## Cs8Hf4AsF21 (P3m1)
r2SCAN, harmonic results
r2SCAN wavenumber of the lowest Γ-point optical phonon (negative when imaginary): 26 cm^-1
highest Γ-point phonon frequency without LO-TO splitting (r2SCAN): 579 cm^-1
minimum r2SCAN phonon frequency at cell-doubling zone-boundary points (negative if imaginary): 18 cm^-1
wavenumber of the largest imaginary mode at the r²SCAN level (written as negative, 0 if absent): 0 cm^-1
ω_max (r2SCAN): 580 cm^-1
avg. phonon freq. (DFT, r2SCAN): 193 cm^-1

## Li6Tl2P (Cmmm)
r²SCAN results
theoretical band gap: 0.00 eV

## LaCl2 (I4/mmm)
r²SCAN results
ΔHf: -2.44 eV/atom

## LaPS4 (P42/mnm)
r2SCAN+rVV10 results
calculated density: 3.17 g/cc
cohesive energy per atom: 4.62 eV/atom

## LaRhGeSi (Cmcm)
r²SCAN results
signed distance to the hull of all other phases (positive above): -8 meV/atom
density of states at the Fermi energy: 0.44 per eV per atom

## beta-B2O3
r2SCAN+rVV10 results
remark: without LO-TO splitting
highest phonon wavenumber at q = 0 (without LO–TO splitting): 1257 cm^-1

## β-GaS
r²SCAN results
high-frequency dielectric constant: 5.86
experiment: electronic permittivity 5.3 (hexagonal, along c)

## Na2Tl2SiO4 (I-42m)
r²SCAN results
ΔHf: -1.84 eV/atom

## Ni2TlIn2 (P-3m1)
r²SCAN results
total magnetic moment per atom: 0.00 Bohr magnetons per atom

## RhIr3Al4 (P4/mmm)
phonons alone in PBEsol, at 300 K results
electron MFP at 300 K: 85.6 nm

## TaRe2Al (Fm-3m)
r²SCAN results
total magnetic moment per atom: 0.00 Bohr magnetons per atom

## Sr2AuH3 (P-3m1)
HSE results
theoretical direct band gap: 2.81 eV
calculated density: 5.62 g/cc
signed distance to the hull of all other phases (positive above): 112 meV/atom

## CuI7 (P1), gap: HSE06, wavelength: 589, thickness: 500
r2SCAN+rVV10 results
theoretical EP at the smallest direct gap: 0.04 eV

## SrSn2As2 (R-3m)
r2SCAN+rVV10 results
volume: 27.5 Å3/atom
experiment: volume 27.27 Å³/atom (diffraction)

## Ag3SbI6 (R3)
r2SCAN+rVV10 results
volume: 37.2 Å3/atom

## AgAlTe2 (I-42d)
PBE0 results
theoretical band gap: 2.72 eV
experiment: band gap 2.27 eV (chalcopyrite, direct)

## Ca2GaNbO6 (R3)
r²SCAN results
ΔHf: -2.95 eV/atom

## Sc2UO5F2 (P4/mmm)
r2SCAN, of the electrons alone, at long wavelengths results
refractive index n: 1.904
birefringence δ: 0.109

## Li4PtH4 (I4/m)
r2SCAN+rVV10 results
plasma energy (minimum over polarisation directions): 4.98 eV
solar absorptance αs (flat surface): 39 %
LSPR quality factor −ε′/ε″ (λ = 633 nm): 1.88
reflectivity at 633 nm: 60 %
daylight transmittance at a film thickness of 10 nm: 82 %
difference in reflectivity between polarization directions at a wavelength of 633 nm: 32 points

## Li2Be2SiTe5 (Imm2)
r2SCAN, averaged at 300 K results
avg. mh*: 0.57 m_e

## Ti2AlC MAX phase (P63/mmc)
GGA-PBE results
total magnetic moment per atom: 0.00 Bohr magnetons per atom

## Rb6(TeO3)TeF2 (R3m)
r²SCAN results
ΔHf: -1.89 eV/atom

## Mg3Pd2AuH3 (Pmmm)
r2SCAN, quasi-harmonic to first order results
αV/3 at 300 K (r2SCAN): 22.7 ppm/°C
r2SCAN Grüneisen parameter γ at 300 K: 2.24

## K2SeS4 (C2/m)
r2SCAN+rVV10 results
min ω_opt(Γ): 68 cm^-1
ω_max(Γ) with LO–TO splitting: 490 cm^-1